Computed values

tetragonal Rb2SBr4 in I4/mmm, no. 139 | rSCAN | direction-averaged hole mass m_h (harmonic mean): 6.559 m₀
trigonal BaAgAlF6 in P312, no. 149, at 1.5 GPa | evGW0@r²SCAN | calculated band gap: 7.2 eV
monoclinic ZrSe3 in P2_1/m, no. 11, +1% biaxial strain in the (001) plane | HSE03 | calculated direct gap E_g,dir: 1.310 eV
orthorhombic LiSb3O4Br2 in Amm2, no. 38 | HSE06 | calculated direct gap E_g,dir: 3.470 eV | VRH shear modulus G: 27.69 GPa | Hill-averaged Young's modulus: 69.29 GPa | Hill-averaged Poisson ratio: 0.251 | longitudinal wave velocity of the polycrystalline aggregate: 3.850 km s⁻¹ | polycrystalline transverse sound velocity: 2.219 km s⁻¹
Ti2Rh2Co2ZnAl in P-4m2, P-4m2 order with 33% unlike pairs | MS-B86bl | density of electronic states g(E) within roughly 0.4 eV on either side of the Fermi level: 0.546 states/eV per atom
tetragonal TaTcIrIn in P4_2/mmc, no. 131 | optB88-vdW | density of electronic states g(E) within roughly 0.2 eV on either side of the Fermi level: 0.164 states/eV per atom
triclinic Cd2HgSnTe4 in P1, no. 1 | SCAN+rVV10 | direction-averaged hole mass m_h (harmonic mean): 0.362 m₀
orthorhombic BaCr2O5 in Pmmn, no. 59, +4.5% uniaxial strain along [001] | PBEsol+U | net spin moment: 0.0 μB/atom
orthorhombic TiNi3Au2 in Cmmm, no. 65 | LDA | density of electronic states g(E) within roughly 0.2 eV on either side of the Fermi level: 0.557 states/eV per atom
tetragonal LaTa2Fe3 in P4/mmm, no. 123, spins alternating (100) planes | r2SCAN | density of electronic states g(E) within roughly 0.4 eV on either side of the Fermi level: 0.732 states/eV per atom | maximum local spin moment: 1.350 μ_B
orthorhombic SiI3At in Pmn2_1, no. 31, at 2 GPa | HSE06+D3 | calculated direct gap E_g,dir: 2.655 eV | direction-averaged hole mass m_h (harmonic mean): 0.779 m₀
trigonal ZrNb3C2P2 in P3m1, no. 156 | r²SCAN+rVV10+SOC | volume: 14 Å3/atom
trigonal Ga2TeSe in P-3m1, no. 164, at 2 GPa | LDA | volume: 25 Å3/atom
rhombohedral TiW2Mo4Al in R3m, no. 160 | r2SCAN | density of electronic states g(E) within roughly 0.4 eV on either side of the Fermi level: 0.799 states/eV per atom
rhombohedral HgInPSe in R3m, no. 160 | r2SCAN | volume: 27 Å3/atom
orthorhombic Pt8Cu3AgGa4 in Immm, no. 71, at 10 GPa | r2SCAN | volume: 14 Å3/atom
monoclinic CsBiF4 in C2, no. 5 | SCAN (remark: doubtful) | direction-averaged hole mass m_h (harmonic mean): 2.432 m₀
monoclinic Na2AlFeO4 in P2/m, no. 10 | r2SCAN | unit-cell edge length a: 5.109 Å | cell parameter along the b axis: 2.945 Å | length of lattice vector c: 5.551 Å | ρ_calc: 4.024 g/cm^3 | avg. NN distance r_NN: 2.055 Å | lattice parameter β (conventional cell): 107.7 °
Sb4S3Se3, 2D slab | r2SCAN (remark: doubtful) | E_vac − E_CBM: 4.4 eV
trigonal Mn2Rh3As in P-3m1, no. 164 | vdW-DF-C09 | net spin moment: 1.6 μB/atom
monoclinic Cu4Pb2SeSTe4 in Cm, no. 8 | r2SCAN | heat of formation: -0.2 eV per atom
orthorhombic In5As3S3 in Pmm2, no. 25, +2.4% biaxial strain in the (010) plane | PET-MAD-S 1.6 (machine-learned potential) | volume: 30 Å3/atom
trigonal Ga2Al2NP3 in P3m1, no. 156 | PBEsol | volume: 18 Å3/atom
cubic NpPt2 in Fd-3m, no. 227 | HSE06 | calculated band gap: 0.0 eV
NiPdGe2 in P21/m | PET-OMat-S (machine-learned potential) | frequency of the lowest Γ-point optical mode (negative values denote imaginary frequencies): 90.59 1/cm
monoclinic Sr2MgO2I2 in C2/m, no. 12 | PBEsol | static dielectric constant ε_0: 12
α-PbO2-type GeO2 in Pbcn, no. 60, -1% biaxial strain in the (010) plane | HSE06 | volume: 9 Å3/atom [measured: unstrained GeO2 (P42/mnm): volume 9.22 Å³/atom (diffraction)]
ZrSi2O6 in C2 | LDA | volume: 15 Å3/atom
orthorhombic CoPt3Ti3Al in C222, no. 21, on the lattice of CoAg3Ti3Al | OFR2 | density of electronic states g(E) within roughly 0.2 eV on either side of the Fermi level: 0.740 states/eV per atom
rhombohedral CdHg3S2Te2 in R3m, no. 160, +1% uniaxial strain along [1-100] | HSE06 | calculated band gap: 0.0 eV
tetragonal Pd9NiSn2 in P4/mmm, no. 123 | PET-OMat-S (machine-learned potential) | volume: 16 Å3/atom
moganite (SiO2) in C2/c, +1.5% uniaxial strain along [100] | r2SCAN | longest O bond length in the first coordination shell: 1.623 Å | mean lateral strain ε_lat: -0.092 %